AuAg2Se2 (C2/m, No. 12)
functional: r²SCAN
ΔEf: -0.07 eV/atom

ordered CdSnS0.5Te1.25Se0.25 (P2/m, No. 10)
functional: r²SCAN
ΔEf: -0.38 eV/atom

AgCu2AsSe4 (P-42m, No. 111)
functional: r²SCAN
remark: doubtful: it relaxed to a cell whose proportions differ from the given one's by over 8%
ΔEf: 0.01 eV/atom

Mn2W5 (C2/m)
functional: LDA
remark: doubtful: it includes the strain energy of another functional's geometry
ΔEf: 0.20 eV/atom

AgIn3As2Te2 (P-4m2, No. 115)
functional: PET-MAD-S 1.6 (machine-learned potential)
ΔEf: -0.37 eV/atom

MnFe5Pt2 (I4/mmm)
functional: LAK
remark: doubtful: it includes the strain energy of another functional's geometry
ΔEf: -0.15 eV/atom

ordered Al2Te0.5Se2.5 (C2, No. 5)
functional: GGA-PBEsol
ΔEf: -0.71 eV/atom

NbMoCo6 (P-6m2, No. 187)
functional: MACE-MPA-0 (machine-learned potential)
ΔEf: -0.09 eV/atom

Sr3PbH2 (Cmcm, No. 63)
functional: PET-OMat-S (machine-learned potential)
ΔEf: -0.55 eV/atom

cubic SrHfO3 (Pm-3m), started as Pmmm
functional: SevenNet-0 (machine-learned potential)
ΔEf: -3.40 eV/atom
experiment: SrHfO3 (Pnma): formation enthalpy = -1784 kJ/mol (298 K, Kubaschewski's thermochemical tables)

ordered MoSe0.25Te1.75 (P3m1, No. 156)
functional: LDA
remark: doubtful: it includes the strain energy of another functional's geometry
ΔEf: -0.33 eV/atom

Sb4SiSe8 (F-43m, No. 216)
functional: r²SCAN
ΔEf: -0.31 eV/atom

Mo2ZrS4Te2 (P-3m1, No. 164)
functional: HSE06
remark: doubtful: it includes the strain energy of another functional's geometry
ΔEf: -0.75 eV/atom

ordered SnSe0.8Te0.2 (I4/mmm, No. 139)
functional: LDA
remark: doubtful: it includes the strain energy of another functional's geometry
ΔEf: -0.42 eV/atom

InAl3N3Sb (P3m1)
functional: HSE06
remark: doubtful: it includes the strain energy of another functional's geometry
ΔEf: -0.99 eV/atom

Pb3Zn3Se5Te (P3m1)
functional: SevenNet-0 (machine-learned potential)
ΔEf: -0.51 eV/atom

Nb3Ru4In (R-3m)
functional: GGA-PBEsol
ΔEf: -0.22 eV/atom

Pb4P5N3 (R3, No. 146)
functional: HSE06
remark: doubtful: it includes the strain energy of another functional's geometry
ΔEf: 0.32 eV/atom

LaNi4Al3 (R-3m)
functional: r²SCAN
ΔEf: -0.57 eV/atom

Cs2RbVOF5 (I4mm, No. 107)
functional: GGA-PBEsol
ΔEf: -2.83 eV/atom

GaCdBi2 (Fm-3m, No. 225)
functional: LAK
ΔEf: 0.28 eV/atom

IrSn2 (C2/m, No. 12)
functional: r²SCAN
ΔEf: -0.22 eV/atom

Hg5BeSe5Te (Pmm2, No. 25)
functional: GGA-PBEsol
ΔEf: -0.22 eV/atom

Mg2Pd5P2 (P4/mmm)
functional: r2SCAN+rVV10
ΔEf: -0.67 eV/atom

La2As (I4/mmm, No. 139)
functional: GGA-PBEsol
ΔEf: -1.02 eV/atom

Au2GeO3 (Imm2)
functional: SOGGA
remark: doubtful: it includes the strain energy of another functional's geometry
ΔEf: -0.49 eV/atom

LuScC3N6 (R3, No. 146)
functional: WC
remark: doubtful: it includes the strain energy of another functional's geometry
ΔEf: -0.75 eV/atom

Cs2TeO4 (I4/mmm)
functional: SevenNet-0 (machine-learned potential)
remark: doubtful: it relaxed to a cell whose proportions differ from the given one's by over 8%
ΔEf: -1.34 eV/atom

Hf2Ir2Co2InGa (P-4m2)
functional: OFR2
remark: doubtful: it includes the strain energy of another functional's geometry
ΔEf: -0.49 eV/atom

SnBi2Se2Te2 (Imm2)
functional: r²SCAN
ΔEf: -0.23 eV/atom

Ga2Al4Sb5P (P3m1, No. 156)
functional: MS1
ΔEf: -0.22 eV/atom

Sc3GaO (C2/c, No. 15)
functional: MACE-MPA-0 (machine-learned potential)
ΔEf: -1.47 eV/atom